Simulation summary

Ta<sub>2</sub>Ga<sub>2</sub>N (No. 194) by r²SCAN => mean atomic volume 14.7 Å3/atom
HfTiRuIr (No. 63) by OFR2 => magnetic moment per atom 0.00 μ_B/atom
rhombohedral CrCl<sub>3</sub> by r2SCAN+rVV10 => formation energy from the elements -1.59 eV per atom [observed: CrCl3 (hexagonal): formation enthalpy = -563.2 kJ/mol (298 K)]
NaLuW<sub>2</sub>O<sub>8</sub> (No. 82) by r²SCAN => mean atomic volume 12.3 Å3/atom
alpha-Ga2O3 (R-3c) by r2SCAN+rVV10 => shear modulus μ 106 GPa, elastic modulus (E) 277 GPa [observed: Ga2O3 (C2/m): shear modulus = 79.9 GPa (single crystal, resonant ultrasound spectroscopy); Ga2O3 (R-3c): Young's modulus = 283.4 GPa (film, (0001) face, nanoindentation)]
B<sub>24</sub>SbAs<sub>23</sub> (No. 157) by r2SCAN+rVV10 => D<sub>calc</sub> 5.29 g cm⁻³, formation energy with respect to competing phases 44 meV/atom, cohesive energy per atom 4.76 eV per atom
Ho<sub>2</sub>Cu<sub>3</sub>ScO<sub>6</sub> (No. 193) by r²SCAN (remark: 4f moments left out) => magnetic moment per atom 0.00 μ_B/atom
rhombohedral Cr<sub>2</sub>S<sub>3</sub> (No. 148) by r²SCAN => mean atomic volume 17.2 Å3/atom
La<sub>4</sub>Bi<sub>3</sub>Te (No. 65) by r2SCAN+rVV10 => formation energy from the elements -1.46 eV per atom
Tl7Ru8O28 (R-3m) by r²SCAN (remark: the magnetic order is undecided) => magnetic moment per atom 0.00 μ_B/atom
Sc<sub>6</sub>B<sub>8</sub>NF (No. 11) by r²SCAN => shear modulus μ 162 GPa, elastic modulus (E) 371 GPa
RbZnH2 (P4/mbm), (201) surface by r2SCAN+rVV10 => specific surface energy 0.20 J/m^2
Ag<sub>2</sub>HgSnSe<sub>3</sub>S (No. 8) by r2SCAN+rVV10 => magnetic moment per atom 0.00 μ_B/atom
NaSb(PO<sub>4</sub>)<sub>2</sub> (No. 12) by r²SCAN => weighted surface energy γ̄ (Wulff shape) 0.52 J/m^2, area fraction of the dominant facet family in the Wulff shape 51 %, flatness of the minimum-surface-energy crystal shape 3.21, elongation of the Wulff shape 1.02, 5 nm particle formation energy -2.055 eV per atom
SnHgAg2Te2S2 (C2, monoclinic) by HSE06 with spin-orbit coupling where it matters, at 300 K => HSE06 density-of-states hole mass m<sub>dh</sub> 0.48 m_0
Ti<sub>7</sub>WN<sub>8</sub> (No. 225) by r²SCAN => mean atomic volume 9.5 Å3/atom
Ta3NbO4(AsO4)4 (P4) by r²SCAN => mean atomic volume 12.4 Å3/atom
ScFeSi2 (Pbam) by r²SCAN => mean atomic volume 14.2 Å3/atom
La<sub>5</sub>Sb<sub>4</sub>Te<sub>3</sub> (No. 139) by r2SCAN+rVV10 => mean atomic volume 33.2 Å3/atom
CsKLi4Se2S (C2/m) by HSE => magnetic moment per atom 0.00 μ_B/atom
wurtzite-derived ZnSiN<sub>2</sub>(110) surface by r²SCAN => specific surface energy 2.08 J/m^2
Sc<sub>2</sub>CuSi<sub>2</sub>(100) surface (No. 127) by r²SCAN => specific surface energy 1.60 J/m^2
Ti2Ir3Al (C2/m), (310) surface by r²SCAN => work function φ 4.63 eV
Nb<sub>2</sub>CBi<sub>2</sub> (No. 166) by r2SCAN+rVV10 => formation energy from the elements -0.34 eV per atom
I-Cu<sub>2</sub>WS<sub>4</sub> (No. 121) by HSE => calculated band-gap energy 2.47 eV [observed: band gap = 2.1 eV (powder, diffuse reflectance)]
TlPrS<sub>2</sub>(0001) surface (No. 166) by the study of adsorption in HSE06 (starting from r2SCAN+rVV10's structures) => ΔE<sub>ads</sub>(CO) at the HSE06 level -0.07 eV
Cs<sub>2</sub>ZnSi<sub>4</sub> (No. 70) by r²SCAN => formation energy from the elements -0.05 eV per atom
Ge<sub>15</sub>P<sub>8</sub>Te<sub>4</sub> (No. 223) by GGA-PBEsol => shear modulus μ 48 GPa, elastic modulus (E) 120 GPa
Gd8Ta7WO32 (C2) by HSE => calculated band gap in the presence of spin-orbit coupling 2.06 eV
Ca<sub>7</sub>YCu<sub>6</sub>O<sub>12</sub>Cl<sub>4</sub> (No. 38) by r2SCAN+rVV10 => mean atomic volume 13.5 Å3/atom
W3PtC2 (P-6m2) by r²SCAN => formation energy from the elements -0.15 eV per atom
Bi<sub>4</sub>CrWO<sub>12</sub> (No. 5) by r2SCAN+U => mean atomic volume 14.2 Å3/atom